[HSE06@PBE] NaLaZr2O6 (P4/mmm, no. 123), at a pressure of 6 GPa: calculated direct gap Eg,dir = 5.276 eV
[SevenNet-0 (machine-learned potential)] ZrHfMn (Imma, no. 74): formation energy per atom = 0.03 eV per atom
[DFT (PBE)] Pt6ZnSn (P4/mmm, no. 123), uniaxial strain ε = +1.2% along [001]: calculated band gap Eg = 0.00 eV
[PET-MAD-S 1.6 (machine-learned potential)] Bi (Pmma, no. 51) (remark: doubtful): cell volume per atom = 34.5 A^3/atom [experimental value: Bi (R-3m): volume = 35.39 Å³/atom (diffraction)]
[r2SCAN meta-GGA] orthorhombic CaTiO3 (Pnma): ρ_calc = 4.026 g cm⁻³, avg. NN distance rNN = 2.036 Å, lattice constant a = 5.461 Å, unit-cell edge length b = 7.640 Å, unit cell dimension c = 5.376 Å, average Ti-site bond length (6 nearest neighbors) = 1.961 Å [experimental value: density = 4 g/cm³, a = 5.436, b = 7.639, c = 5.379 Å (298 K, diffraction, on the paper's own axes)]
[DFT-LDA] KZnBi (P4/nmm, no. 129): cell volume per atom = 28.1 A^3/atom
[HSE06@PBE] Ge5Si3 (Cm, no. 8): calculated band gap Eg = 0.77 eV
[DFT (PBE)] Sr2ZrVO6 (P4/mmm, no. 123), (001)-plane biaxial strain: +4.5%, cell clamped out of plane: density of states at the Fermi level = 0.293 states/eV per atom, electron spin polarization in an energy window around EF = 100 %, largest local magnetic moment (spin contribution) = 0.825 μ_B, strain energy Es = 56.72 meV per atom, ⟨σ∥⟩ (tension positive) = 13.75 GPa